formula & space group & system & observed & method & remark & result \\
\hline
Mn6InGaN2 & P4/mmm & - & - & PBEsol & - & magnetic moment 0.70 μB/atom \\
ZrS & P6_3/mmc & - & ZrS (P4/nmm): volume 19.88 Å³/atom (diffraction) & LAK & - & volume 18.3 Å³/atom \\
monoclinic Na2CO3 & - & +2% biaxial strain in the (010) plane & - & PBE & - & electron effective mass 0.61 m_e \\
MoZrN2 & P4/mmm & on the lattice of ZrHfN2 & - & HSE06 & - & calculated band gap 0.00 eV \\
Pd6Ge2Si & P-62m & +3.6% biaxial strain in the (0001) plane, other dimensions held & - & PBE & doubtful & energy relative to the unstrained cell 39.36 meV/atom \\
Ge2Si5C5 & P3m1 & at 2 GPa & - & r2SCAN+rVV10 & - & volume 12.1 Å³/atom \\
B20 CoSi & P2_13 & -3% uniaxial strain along [110] & - & PET-MAD-S 1.6 (machine-learned potential) & - & volume 10.3 Å³/atom \\
ordered Hf0.25Zr0.75N & Pm-3m & - & - & PBEsol & - & volume 11.7 Å³/atom \\
AgInTe2 & P-42_1m & on the lattice of YAgTe2 & - & r2SCAN & doubtful & density of states within about 0.2 eV of the Fermi level 0.249 states/eV per atom \\
Co3Mn & Pm-3m & +0.5% biaxial strain in the (001) plane & - & MEAM (force field) & - & energy relative to the unstrained cell 0.397 meV/atom; mean in-plane stress, positive in tension 1.129 GPa \\
Bi8Ni4Ho3 & Pbam & - & - & PBE & - & volume 24.2 Å³/atom \\
Ni3Pd3Rb4S8 & C2 & +2% biaxial strain in the (001) plane, other dimensions held & - & SevenNet-0 (machine-learned potential) & - & energy relative to the unstrained cell 2.603 meV/atom; mean in-plane stress, positive in tension 0.830 GPa \\
CuCoHf4 & C2/m & -0.75% uniaxial strain along [010] & - & PBE & - & volume 18.2 Å³/atom \\
ZnPtTaLu & P4mm & - & - & PET-MAD-S 1.6 (machine-learned potential) & - & volume 18.1 Å³/atom \\
LiK2Sb & Cmcm & - & - & PBE & - & electron effective mass 0.16 m_e \\
ordered ZnS0.8Se0.2 & R3m & - & - & r2SCAN+D4 & doubtful: it includes the strain energy of another functional's geometry & formation energy -0.98 eV/atom \\
SbGa3O6 & R3 & - & - & PBEsol & - & volume 10.8 Å³/atom \\
MoZr3Hf2N6 & Cm & -2.25% biaxial strain in the (100) plane, other dimensions held & - & PBE & - & mean distance to the nearest neighbour 2.202 Å; shortest distance from Hf to its first shell of neighbours 2.197 Å; longest distance from Hf to its first shell of neighbours 2.293 Å \\
VAlSi2S2 & P4mm & - & - & revTPSS & - & calculated band gap 0.00 eV \\
Ca2SiN2Cl2 & C2/m & at 2 GPa & - & PBE & - & calculated band gap 2.83 eV \\
Hf2MnKF11 & P-1 & - & - & r2SCAN & - & magnetic moment 0.33 μB/atom \\
2H-SiC & - & - & SiC (α, wurtzite, P63mc): electron mass 0.6 m_e & PBE & - & electron effective mass 0.36 m_e \\
CuLaOSe & P4/nmm & - & - & PBEsol & - & electron effective mass 0.55 m_e \\
InGaNAs & P3m1 & - & - & PBEsol & - & lattice constant a 3.755 Å; lattice constant c 18.53 Å; density 6.023 g/cm³; mean distance to the nearest neighbour 2.199 Å; shortest distance from Ga to its first shell of neighbours 1.924 Å; longest distance from Ga to its first shell of neighbours 2.438 Å \\